{"compound": "Pb5Se3Te2", "space_group": "C2/m", "method": "DFT (r2SCAN)", "lattice constant a [Å]": 7.743, "cell length b [Å]": 4.470, "unit-cell parameter c [Å]": 18.41, "ρ [g/cc]": 8.042, "nearest-neighbor distance averaged over all atoms [Å]": 3.145, "angle β between the conventional lattice vectors a and c [degrees]": 98.05}
{"compound": "Hg₂AsF", "space_group": "P-6m2", "system": "-0.75% biaxial strain in the (0001) plane", "method": "DFT (PBE)", "lattice constant a [Å]": 4.556, "unit-cell parameter c [Å]": 5.416, "ρ [g/cc]": 8.443, "nearest-neighbor distance averaged over all atoms [Å]": 2.631, "minimum first-shell distance around As [Å]": 2.631, "longest As–neighbour distance in the first coordination sphere [Å]": 2.708}
{"compound": "KHg₂", "space_group": "Imma", "system": "-2.4% uniaxial strain along [100]", "method": "DFT (PBE)", "lattice constant a [Å]": 5.241, "cell length b [Å]": 8.183, "unit-cell parameter c [Å]": 9.606, "ρ [g/cc]": 7.098, "nearest-neighbor distance averaged over all atoms [Å]": 3.310, "minimum first-shell distance around Hg [Å]": 3.118, "measured": "KHg2 (Imma): a = 5.16, b = 8.1, c = 8.77 Å (diffraction, on the paper's own axes); unstrained KHg2 (α, KHg2 type, orthorhombic, Imma): density = 7.95 g/cm³"}
{"compound": "Cd₄S₃Se", "space_group": "P3m1", "system": "at 4 GPa", "method": "DFT (PBE)", "lattice constant a [Å]": 4.145, "unit-cell parameter c [Å]": 13.53, "ρ [g/cc]": 5.153, "nearest-neighbor distance averaged over all atoms [Å]": 2.525, "minimum first-shell distance around S [Å]": 2.509, "longest S–neighbour distance in the first coordination sphere [Å]": 2.521}
{"compound": "Zn₂SSe", "space_group": "P3m1", "system": "-0.5% biaxial strain in the (0001) plane", "method": "DFT (PBE)", "lattice constant a [Å]": 3.926, "unit-cell parameter c [Å]": 6.498, "ρ [g/cc]": 4.629, "nearest-neighbor distance averaged over all atoms [Å]": 2.386, "minimum first-shell distance around Se [Å]": 2.443, "longest Se–neighbour distance in the first coordination sphere [Å]": 2.485}
{"compound": "RuW7", "space_group": "Im-3m", "system": "+0.8% uniaxial strain along [111]", "method": "DFT (PBEsol)", "lattice constant a [Å]": 6.284, "ρ [g/cc]": 18.58, "nearest-neighbor distance averaged over all atoms [Å]": 2.715, "minimum first-shell distance around W [Å]": 2.715, "longest W–neighbour distance in the first coordination sphere [Å]": 2.740, "mean strain normal to the load axis [%]": -0.234}
{"compound": "CsNi₂O₃", "space_group": "C2/m", "method": "PBE+U", "lattice constant a [Å]": 10.43, "cell length b [Å]": 6.148, "unit-cell parameter c [Å]": 7.518, "angle β between the conventional lattice vectors a and c [degrees]": 118.4}
{"compound": "Zn₂NBr", "space_group": "Pnma", "system": "+2.4% biaxial strain in the (100) plane", "method": "DFT (PBE)", "lattice constant a [Å]": 6.164, "cell length b [Å]": 6.319, "unit-cell parameter c [Å]": 7.960, "ρ [g/cc]": 4.812, "nearest-neighbor distance averaged over all atoms [Å]": 2.099, "minimum first-shell distance around N [Å]": 1.908}